{"compound": "In4Sb4Se3S", "space_group": "Cm", "method": "OFR2", "calculated band gap [eV]": 1.0}
{"compound": "HfZrSSe3", "space_group": "Cm", "system": "nanosheet, 1-layer slab", "method": "r2SCAN+rVV10", "calculated band gap [eV]": 0.9}
{"compound": "(11-20)-oriented Cu3Al4 surface", "space_group": "R3m", "system": "4.1 Å thick film", "method": "r2SCAN meta-GGA", "calculated band gap [eV]": 0.0}
{"compound": "(110)-oriented V2Pd5 surface", "space_group": "C2/c", "system": "8.7 Å thick film", "method": "HISS", "calculated band gap [eV]": 0.0}
{"compound": "MgLaAgIn", "space_group": "F-43m", "system": "(110) surface, 12.9 Å film", "method": "HSE06 hybrid DFT", "calculated band gap [eV]": 0.0}
{"compound": "(110)-oriented Zr3Au2In surface", "space_group": "P4/mmm", "system": "8.7 Å thick film", "method": "r2SCAN+SOC", "calculated band gap [eV]": 0.0}
{"compound": "Ga2AlBAs4", "space_group": "Cm", "system": "(010) surface, 5.7 Å film", "method": "HSE06 hybrid DFT", "calculated band gap [eV]": 0.6}
{"compound": "CsKHgTe", "space_group": "P4222", "method": "HSE06 hybrid DFT", "calculated band gap [eV]": 2.4}
{"compound": "sodium tetrathiophosphate (Na3PS4)", "space_group": "Pmn21", "method": "AM05", "calculated band gap [eV]": 2.9, "lab value": "Na3PS4 (P-421c): band gap = 4.05 eV (powder, UV-vis diffuse reflectance)"}
{"compound": "ordered Sn0.5Ge3.5C", "space_group": "I-4m2", "method": "HSE06 hybrid DFT", "calculated band gap [eV]": 0.0}
{"compound": "Cu2ZnGeTe3Se", "space_group": "Cm", "method": "DFT (PBEsol)", "calculated band gap [eV]": 0.0}
{"compound": "CaPtP", "space_group": "Pmc21", "system": "(110) surface, 3.8 Å film", "method": "r2SCAN+D3(BJ)", "calculated band gap [eV]": 0.6}